Calculated properties

Co<sub>5</sub>Al<sub>2</sub>Te<sub>3</sub> (cobalt aluminum telluride) (space group P4/nmm) by r2SCAN+rVV10 → crystallographic density D<sub>x</sub> 6.83 g/cm^3, energy relative to competing phases 138 meV atom⁻¹, cohesive energy (E<sub>coh</sub>) 4.16 eV/atom, electronic density of states at the Fermi level N(E<sub>F</sub>) 0.49 per eV per atom
CaCo2O4 (space group P4122) by DD-r2SCANH → theoretical bandgap energy 3.89 eV
Fe3CoAl4 (space group I4/mmm) by DFT (r2SCAN) → maximum local magnetic moment 2.13 μ_B, net magnetization 0.12 T, magnitude of the spin polarisation of the Fermi-level density of states 5 %
Ag2GeMo2S3 (space group Pm) by r2SCAN+rVV10 → formation energy from the elements -0.41 eV/atom
Ag<sub>2</sub>VO(P<sub>2</sub>O<sub>7</sub>) (space group P2<sub>1</sub>/c) by r2SCAN+U (remark: the magnetic order is undecided) → total magnetic moment per atom 0.04 Bohr magnetons per atom
Al<sub>5</sub>Ta<sub>4</sub>O<sub>9</sub> (aluminum tantalum oxide) (space group P-3), NSP calculation by DFT (r2SCAN) → crystallographic density D<sub>x</sub> 8.73 g/cm^3, cohesive energy (E<sub>coh</sub>) 6.72 eV/atom, electronic density of states at the Fermi level N(E<sub>F</sub>) 0.251 per eV per atom
HfTa<sub>2</sub>W<sub>2</sub>B<sub>4</sub>C<sub>3</sub> (space group P-6m2) by DFT-PBEsol → crystallographic density D<sub>x</sub> 13.68 g/cm^3, energy relative to competing phases 40 meV atom⁻¹, electronic density of states at the Fermi level N(E<sub>F</sub>) 0.09 per eV per atom
Ti7CrC8 (space group Fm-3m) by DFT (r2SCAN) → maximum local magnetic moment 1.69 μ_B, net magnetization 0.00 T, magnitude of the spin polarisation of the Fermi-level density of states 0.00 %, ferromagnetic stabilization energy relative to the lowest competing magnetic order -45 meV per magnetic atom
Rb<sub>3</sub>Cu<sub>2</sub>O<sub>5</sub> (rubidium copper oxide) (space group Cmcm), (021) slab by r2SCAN+U → γ<sub>surf</sub> 0.24 J/m²
Ta<sub>3</sub>B (tantalum boride) (space group P-3m1) by DFT (r2SCAN) → total magnetic moment per atom 0.00 Bohr magnetons per atom
Hf<sub>3</sub>O<sub>5</sub> (hafnium oxide) (space group P-1) by DFT (r2SCAN) → crystallographic density D<sub>x</sub> 10.40 g/cm^3, cohesive energy (E<sub>coh</sub>) 7.66 eV/atom, electronic density of states at the Fermi level N(E<sub>F</sub>) 0.049 per eV per atom
CuFe<sub>2</sub>O<sub>4</sub> (copper(II) ferrite) (space group Imma) by r2SCAN+U → bulk elastic modulus 171 GPa
NiIn2GeO6 (space group P1) by r2SCAN+U → theoretical direct gap E<sub>g</sub>^dir 2.15 eV
Ho4Ga2AlSi2 (space group C2/m) by DFT (r2SCAN) → formation energy from the elements -0.77 eV/atom
Nb<sub>2</sub>V<sub>5</sub>MnSiB<sub>4</sub> (space group P4/mcc) by DFT (r2SCAN) → formation energy from the elements -0.71 eV/atom
ordered In<sub>0.2</sub>Al<sub>0.8</sub>As (space group I-4m2) by r2SCAN+rVV10 → total magnetic moment per atom 0.00 Bohr magnetons per atom
Fe<sub>15</sub>Al<sub>4</sub>Ge<sub>4</sub>O<sub>32</sub> (space group R3) by DFT (r2SCAN) → average volume per atom 10.4 Å³/atom
La<sub>2</sub>CuMnO<sub>6</sub> (lanthanum copper manganese oxide) (space group P-1) by hybrid DFT (HSE06) → theoretical bandgap energy 2.50 eV
Y<sub>2</sub>In<sub>2</sub>O<sub>5</sub> (yttrium indium oxide) (space group I-4m2) by the learned potential PET-MAD, at its own relaxed structure and not DFT's → equilibrium volume predicted by a machine-learned interatomic potential 16.74 Å³/atom, formation energy from a machine learning potential at its own optimized geometries -2.672 eV/atom, MLIP energy above competing phases (MLIP-relaxed structures) 178 meV atom⁻¹
rutile vanadium(IV) oxide by constrained RPA (on r2SCAN's bands without spin) → constrained-RPA Hund's rule coupling in the frontier d manifold 0.44 eV, energy cost of moving an electron between two ions divided by the hopping broadening of its orbitals 1.24, correlation strength U/W of the frontier d bands from constrained RPA 0.59, constrained-RPA on-site interaction U for the frontier d manifold 3.6 eV
Mg<sub>2</sub>Al<sub>2</sub>O<sub>5</sub> (magnesium aluminum oxide) (space group P-1) by DFT (r2SCAN) → cohesive energy (E<sub>coh</sub>) 5.91 eV/atom
Cu<sub>2</sub>MnTiO<sub>6</sub> (copper manganese titanium oxide) (space group Ibca) by r2SCAN+U → total magnetic moment per atom 0.00 Bohr magnetons per atom
CuNi<sub>2</sub>CrO<sub>6</sub> (copper nickel chromium oxide) (space group P-1) by r2SCAN+U → average volume per atom 10.5 Å³/atom
Cs-Au-Tl-In compound Cs<sub>8</sub>AuTl<sub>5</sub>In<sub>6</sub> (space group R-3c) by r2SCAN+rVV10 → total magnetic moment per atom 0.00 Bohr magnetons per atom
Fe2VO5 (space group P-1) by r2SCAN+U (remark: not an altermagnet) → spin polarisation of the current along its most favourable direction 0.00 %, maximum altermagnetic spin splitting 0.00 eV, average AM spin splitting 0.000 eV
LaMo2O6 (space group Pc) by hybrid DFT (HSE06) → average altermagnetic spin splitting (HSE06) 0.011 eV
Rb<sub>5</sub>ZnGeBr<sub>3</sub> (space group P4/nmm) by DFT (r2SCAN) → theoretical bandgap energy 0.00 eV
KNaMoO<sub>4</sub> (potassium sodium molybdenum oxide) (space group Pnma), (010) slab by DFT (r2SCAN) (remark: may be polar) → γ<sub>surf</sub> 0.81 J/m²
CaSn<sub>2</sub>Se<sub>4</sub>F<sub>2</sub> (space group P-3m1) by DFT (r2SCAN) → crystallographic density D<sub>x</sub> 4.94 g/cm^3, energy relative to competing phases 78 meV atom⁻¹, cohesive energy (E<sub>coh</sub>) 3.90 eV/atom
thiospinel CuTi2S4 (space group Fd-3m) by DFT (r2SCAN) → maximum local magnetic moment 0.31 μ_B, net magnetization 0.07 T, magnitude of the spin polarisation of the Fermi-level density of states 55 %, ferromagnetic stabilization energy relative to the lowest competing magnetic order 7 meV per magnetic atom
Ru<sub>4</sub>Te<sub>5</sub> (ruthenium telluride) (space group Pm) by the learned potential PET-MAD, at its own relaxed structure and not DFT's → equilibrium volume predicted by a machine-learned interatomic potential 21.53 Å³/atom, formation energy from a machine learning potential at its own optimized geometries -0.144 eV/atom, MLIP energy above competing phases (MLIP-relaxed structures) 184 meV atom⁻¹
wurtzite aluminium arsenide by r2SCAN+rVV10 → average volume per atom 22.7 Å³/atom; vs measured: AlAs (F-43m): volume 22.67 Å³/atom (diffraction)